Simulation summary

Crystal; Symmetry; System; Functional; Computed energy band gap [eV]; experiment
Ti₃Cu₄; #139; [001] axis strained by +1%, remaining dimensions unchanged; HSE06; 0.00; -
GaAt₃; #12; -; HSE06+D3(BJ); 1.04; -
MgZn₄S₄Se; #160; (0001)-plane biaxial strain: +1%; optB86b-vdW; 1.60; -
NiCN₂; #166; -; revPBE0; 3.94; -
FePdCu₂; #99; [100] axis strained by +2%, remaining dimensions unchanged; WC; 0.00; -
GdIr₂Ga₂; #139; -; PBEsol+SOC; 0.00; -
L21 Rh₂CuSn; -; -; r2SCAN+rVV10; 0.00; -
CsNaMg₂As₂; #99; -; HSE06; 1.40; -
Z phase (TaCrN); -; -; TPSS; 0.00; -
ZrPd₂O₆; #162; +1% strain applied along the [1-100] axis; HSE06; 2.70; -
Tl6AsPO8; P3; -; DD-r2SCANH; 4.25; -
InAl₃N₄; #38; (001)-plane biaxial strain: -1.5%; HSE06; 3.20; -
LiO; P42/mnm; +0.8% uniaxial strain along [100]; HSE06; 5.53; unstrained LiO (P63/mmc): optical gap 3.0 eV (powder, 295 K, UV/Vis diffuse reflectance)
GaBiTe₂; #12; -; r2SCAN+SOC; 0.00; -
Al2TaAsO8; Cmmm; -; HSE06; 3.02; -
vacancy-ordered double perovskite Rb₂SnCl₆; #225; +2% strain applied along the [001] axis; HSE06; 3.84; unstrained Rb2SnCl6 (Fm-3m): optical gap 4.42 eV (powder, diffuse reflectance)